Computed values

crystal	space group	system	experiment	method	remark	result
sillimanite (Al$_{2}$SiO$_{5}$)	-	neutral vacant O site (Va$_{\mathrm{O}}$) (next to 1 Si), 32-atom cell	-	PBEsol	-	largest displacement of a host atom 0.253 Å
Y2Sc5N7	R-3m	-	-	LAK	-	calculated widest band gap in the vicinity of the Fermi level 0.571 eV; calculated energy gap between occupied and unoccupied states 0.571 eV
MoO$_{3}$ (molybdenum(VI) oxide)	-	substitutional P on the O site (P$_{\mathrm{O}}$) (site 1 of 3) in a sheet, 4.17% P	-	LDA	-	net spin magnetisation per cell 1 μB; largest local magnetic moment (spin contribution) 0.658 μB
α-GeSe	Pnma	-	a = 4.44, b = 3.86, c = 10.81 Å (orthorhombic layered, on the paper's own axes), density 5.529 g/cm³ (orthorhombic)	rev-vdW-DF2	-	unit-cell edge length a 11.07 Å; cell parameter along the b axis 3.898 Å; c-axis length 4.373 Å; crystallographic density D$_{x}$ 5.334 g/cm3; average nearest-neighbor distance 2.585 Å; average interlayer spacing 5.537 Å
alpha-cristobalite SiO2	P41212	(100) surface, 7.6 Å film	bulk SiO2 (amorphous, fused silica): band gap 9.0 eV (298 K)	r2SCAN	-	calculated E$_{g}$ 6.36 eV
Fe$_{2}$PtNi	Pmmm, orthorhombic	-	-	PBEsol	-	net magnetization 1.61 μB per atom
YCuZn2	Fm-3m	-	-	PW91	-	mean density of states in a window of roughly ±0.4 eV centred on E$_{F}$ 0.361 states/eV per atom; highest zone-center phonon frequency of the computed cell 235.5 cm⁻¹
HfZrTa2Se8	-	sheet	-	PBE	-	average in-plane Young's modulus of the sheet 71.47 N/m; E$_{mix}$ (reference: HfTaSe$_{4}$ and ZrTaSe$_{4}$ sheets of the same type) 0.011 meV atom⁻¹
Ga$_{4}$AlIn$_{3}$N$_{8}$	R$\bar{3}$m, rhombohedral	-	-	PET-OMat-S+D3(BJ) (machine-learned potential)	-	E$_{f}$ -0.13 eV per atom
Sr$_{3}$Hf$_{2}$TaO$_{9}$	P4/mmm, tetragonal	substitutional N on the O site (N$_{\mathrm{O}}$) (site 2 of 4), 1 in 18	-	PBEsol	-	mean density of states in a window of roughly ±0.4 eV centred on E$_{F}$ 0.108 states/eV per atom
Ge$_{11}$Si$_{3}$	Cm, monoclinic	substitutional In on the Si site (In$_{\mathrm{Si}}$) (site 2 of 3), 1 in 9	-	PBEsol	doubtful: it includes the strain energy of another functional's geometry	substitutional energy 0.52 eV
In$_{2}$GaAlSb$_{4}$	R3m, rhombohedral	(11$\bar{2}$0) surface, 11.4 Å film	-	PBE	-	E$_{surf}$ 0.38 J/m²
RbNa$_{3}$Mg$_{4}$F$_{12}$	Im$\bar{3}$m, cubic	-	-	PBE	doubtful	hole effective mass (harmonic mean over directions) 3.402 mₑ
MoSi$_{7}$C$_{8}$	R3m, rhombohedral	-	-	r2SCAN	-	mean density of states in a window of roughly ±0.4 eV centred on E$_{F}$ 0.114 states/eV per atom
Sn3Ge5	Cm	-	-	PBE	-	E$_{f}$ 0.10 eV per atom
wurtzite gallium nitride	P6$_{3}$mc, hexagonal	(10$\bar{1}$0) surface, 11.2 Å film	GaN (P63mc): ionisation energy 7.5 eV (p-type; sum of electron affinity and band gap)	PBE	-	IP 5.67 eV